r2SCAN+rVV10 run on trigonal CaBi2O6 (space group P-31m) finished: bulk modulus = 95 GPa
DFT (r2SCAN) run on monoclinic ZrTiO4 (space group P2/c) finished: bulk modulus = 203 GPa [lab value: ZrTiO4 (columbite-type (alpha-PbO2), disordered cations, Pbcn): bulk modulus 144 GPa (ceramic, 300 K, high-pressure x-ray diffraction)]
r2SCAN+rVV10 run on monoclinic Zn2InGa2As3Te2 (space group C2) finished: bulk modulus = 61 GPa
r2SCAN+rVV10 run on orthorhombic La3BiN (space group Cmcm) finished: bulk modulus = 57 GPa
r2SCAN+rVV10 run on orthorhombic CdTe2 (space group Pnnm) finished: bulk modulus = 45 GPa
DFT (r2SCAN) run on hexagonal Ti2TaCN2 (space group P63/mmc) finished: bulk modulus = 305 GPa
DFT (r2SCAN) run on rhombohedral CoPdPt2 (space group R3m) finished: bulk modulus = 231 GPa
DFT (r2SCAN) run on Co8Ge (space group Pmmn) finished: bulk modulus = 182 GPa
r2SCAN+rVV10 run on Rb2Mg17Te18 (space group P-4m2) finished: bulk modulus = 36 GPa
DFT (r2SCAN) run on tetragonal Al2CTe (space group I-42d) finished: bulk modulus = 96 GPa
DFT (r2SCAN) run on cubic MnCu4Sn (space group F-43m) finished: bulk modulus = 127 GPa
DFT (r2SCAN) run on monoclinic Bi2O5 (space group C2/c) finished: bulk modulus = 104 GPa
r2SCAN+rVV10 run on Al3SbTe6 (space group P-31c) finished: bulk modulus = 11 GPa
DFT (r2SCAN) run on orthorhombic Sr6Mn2Fe2O13 (space group Cmmm) finished: bulk modulus = 135 GPa
DFT (r2SCAN) run on orthorhombic NiRu2Al3 (space group Pmma) finished: bulk modulus = 205 GPa
DFT (r2SCAN) run on trigonal CaTiTeO6 (space group P312) finished: bulk modulus = 111 GPa